At the HSE level, YAuO2 [P2/c] (wavelength: 193) shows a HSE06 refractive index at 193 nm of 2.26 and a birefringence Δn (λ = 193 nm, HSE06 bands) of 0.491. At the HSE level, NbBa2Li3N4 [C2/c] (remark: without LO-TO splitting) shows a highest phonon wavenumber at q = 0 (without LO–TO splitting) of 832 cm-1. According to r²SCAN, Sc6In4S13 [C2/m] has a net spin moment of 0.00 μB per atom. At the r²SCAN level, WO3 (tungsten trioxide) [R3c] shows an ε_inf of 5.32, a lowest zone-center optical phonon frequency of 56 cm-1, a maximum zone-center phonon frequency with LO-TO splitting of 1072 cm-1 and a mean polar phonon frequency of 80 cm-1. In the lab, WO3 (P21/c) shows an electronic permittivity of 5 (300 K). According to r2SCAN+rVV10, the SbOCl2(010) surface [Cm] has a surface energy of 0.12 J m⁻². At the G0W0@r2SCAN level, ZnSiAs2 [P-4m2] shows a G0W0 Fermi surface complexity factor for holes of 0.8, a single-shot GW effective mass of holes in the lightest direction of 0.28 m_0, a G0W0 hole effective mass along the heaviest direction of 0.40 m_0, an assured hole complexity factor (G0W0) of 0.8 and an assured valence-band density of states effective mass in the G0W0 approximation of 0.28 m_0. According to r²SCAN, W6O15N [Pm] has a formation energy of -2.15 eV/atom. At the HSE level, In2BeS4 [Fd-3m] shows a calculated min. direct gap of 2.30 eV, a mass density of 4.42 g/cm³ and an energy relative to competing phases of 103 meV atom⁻¹. According to r²SCAN, IrTbGe [Pnma] has a mass density of 12.51 g/cm³, an energy relative to competing phases of -31 meV atom⁻¹ and a N(E_F) of 0.33 per eV per atom. According to r²SCAN, the (110) surface of Zn2SiO4 [I-42d] has an ionization energy of 7.92 eV. According to r2SCAN+rVV10, V2Ta Laves phase [Fd-3m] has a shear modulus G of 32 GPa and a tensile modulus of 93 GPa. Measurements on it find a shear modulus of 47.8 GPa (10 K, resonant ultrasound spectroscopy). Measurements on V2Ta (alloy, Im-3m) find a Young's modulus of 143.8 GPa (295 K, resonant ultrasound spectroscopy). At the r²SCAN level, Pt2LaO4 [I41/a] shows a minimum plasma energy over polarizations of 0.60 eV, a ratio of the second-largest to the largest principal plasma energy of 1, a fraction of incident solar radiation absorbed by a flat surface of 63 %, a T_vis (daylight, 10 nm thick film) of 91 %, a −Re(ε)/Im(ε) at a wavelength of 633 nm of 0.00 and a reflectance at 633 nm of 11 %. According to r²SCAN, Sc2O2S (scandium oxysulfide) [P63/mmc] has a mass density of 3.77 g/cm³. According to r²SCAN, Sr3Ga2P4 [C2/c] has a net spin moment of 0.00 μB per atom. At the r2SCAN+rVV10 level, Li2Ge2TeSe2 [R-3m] (remark: without LO-TO splitting) shows a highest phonon wavenumber at q = 0 (without LO–TO splitting) of 344 cm-1. According to G0W0@PBEsol, TaHgS2 [P63/mmc] (start: PBEsol) has an electron lifetime at 2 eV (G0W0 on PBEsol) of 12.8 fs, an electron λ_inel (2 eV, G₀W₀ on PBEsol) of 7.3 nm, a τ_h at 2 eV (G₀W₀, PBEsol starting point) of 3.5 fs, a hole IMFP at 2 eV from PBEsol-based G0W0 of 1.1 nm and an electron λ_inel (5 eV, G₀W₀ on PBEsol) of 0.8 nm.